formula  space group  system  measured  method  remark  highest zone-center phonon frequency [cm⁻¹]
orthorhombic Ca<sub>5</sub>TeSe<sub>4</sub>  Immm  under 1.5 GPa pressure  -  DFT (r2SCAN)  without LO-TO splitting  250
trigonal Cd<sub>2</sub>ZnSeTe<sub>2</sub>  P3m1  -  -  PET-OMAD-S (machine-learned potential)  without LO-TO splitting  210
tetragonal BaAuIn<sub>3</sub>  I4mm  biaxial ε<sub>∥</sub> = +1%, (110) plane  -  DFT-PBEsol  without LO-TO splitting  148
orthorhombic Sc<sub>3</sub>InAl<sub>2</sub>N<sub>6</sub>  Pmmm  -  -  PET-MAD-S 1.6 (machine-learned potential)  without LO-TO splitting  739
orthorhombic Ga<sub>3</sub>AlSb<sub>4</sub>  Amm2  [001] axis strained uniaxially by +2.4%  -  DFT (r2SCAN)  without LO-TO splitting  322
CrCu4In  F-43m  -  -  DFT-PBEsol  without LO-TO splitting  345
orthorhombic BeCdSeTe  Pmm2  -  -  PET-MAD-S 1.6 (machine-learned potential)  without LO-TO splitting  461
trigonal B<sub>4</sub>P<sub>3</sub>Sb  P3m1  +1% strain along [1-100], no Poisson relaxation  -  BEEF-vdW  doubtful: the smearing may have much effect on the result; without LO-TO splitting  779
orthorhombic ScGe  Cmcm  +4.5% shear deformation between [001] and [100]  -  PET-OMAD-S (machine-learned potential)  without LO-TO splitting  290
orthorhombic NiIr<sub>3</sub>Co<sub>4</sub>  C222  -  -  DFT-PBEsol  without LO-TO splitting  268
tetragonal Pb<sub>2</sub>SeTe  P4/nmm  +2.4% (001) biaxial strain, out-of-plane dimension fixed  -  SOGGA  without LO-TO splitting  125
orthorhombic B<sub>2</sub>Al<sub>2</sub>N<sub>3</sub>As  Cmm2  -  -  DFT (r2SCAN)  without LO-TO splitting  893
cubic BaIn<sub>2</sub>  Fd-3m  -  -  SevenNet-0 (machine-learned potential)  without LO-TO splitting  79
orthorhombic HfZrCo<sub>2</sub>Zn  Imm2  [010] axis strained uniaxially by +1.5%  -  DFT-PBEsol  without LO-TO splitting  262
FePt4  I4/m  -  -  hybrid DFT (HSE06)  without LO-TO splitting  182
tetragonal TiIn<sub>4</sub>N<sub>5</sub>  I-4m2  -  -  DFT-PBEsol  without LO-TO splitting  570
Ni3Si  Pm-3m  +1% uniaxial strain along [110]  -  DFT (r2SCAN)  without LO-TO splitting  337
orthorhombic Ga<sub>2</sub>AlP<sub>2</sub>As  Imm2  biaxial ε<sub>∥</sub> = +1%, (010) plane  -  DFT (r2SCAN)  without LO-TO splitting  429
NbPtAg4  F-43m  -  -  DFT (r2SCAN)  without LO-TO splitting  328
monoclinic RbBe<sub>2</sub>F<sub>5</sub>  C2  +2.25% shear deformation between [001] and [010]  -  DFT-PBEsol  without LO-TO splitting  951
Tl2SiSe3  P-1  -0.8% biaxial strain in the (001) plane  -  SevenNet-0 (machine-learned potential)  without LO-TO splitting  395
monoclinic CaPb<sub>2</sub>WO<sub>6</sub>  C2/m  -  -  DFT-PBEsol  without LO-TO splitting  789
cubic HfFe<sub>4</sub>Pd  F-43m  +6.75% shear deformation between [110] and [001]  -  MACE-MPA-0 (machine-learned potential)  without LO-TO splitting  261
CsTlIn2I4  P2/m  +0.5% uniaxial strain along [010]  -  DFT-PBEsol  without LO-TO splitting  82
SO2  P212121  +1.5% shear strain between [001] and [010]  unstrained SO2 (Aea2): highest zone-centre phonon 1322 cm⁻¹ (infrared absorption)  HSE06+D3  without LO-TO splitting  1364
tetragonal Ag<sub>2</sub>HgGeTe<sub>4</sub>  I-42m  +1.5% (100) biaxial strain, out-of-plane dimension fixed  -  DFT-PBEsol  without LO-TO splitting  207
monoclinic TaAu<sub>5</sub>  C2/m  under 12 GPa pressure  -  EAM (force field)  doubtful: it relaxed to a cell whose proportions differ from the given one's by over 8%; without LO-TO splitting  150
monoclinic Ga<sub>2</sub>Al<sub>3</sub>As<sub>5</sub>  Cm  -2.4% strain along [100], no Poisson relaxation  -  SevenNet-0 (machine-learned potential)  without LO-TO splitting  327
trigonal Cu<sub>2</sub>Ga<sub>2</sub>S<sub>3</sub>Te  P3m1  -  -  r2SCAN+D3(BJ)  without LO-TO splitting  288
rhombohedral Ge<sub>5</sub>SSe<sub>3</sub>Te  R3m  biaxial ε<sub>∥</sub> = -1%, (0001) plane  -  DFT-PBEsol  doubtful: it relaxed to a cell whose proportions differ from the given one's by over 8%; without LO-TO splitting  240
orthorhombic ScNi<sub>4</sub>Pb  Cmmm  constrained to the ScNi<sub>4</sub>Ga lattice  -  MACE-MPA-0 (machine-learned potential)  without LO-TO splitting  421
TiAuIn2  P4/mmm  -2.4% uniaxial strain along [001]  -  hybrid DFT (HSE06)  without LO-TO splitting  235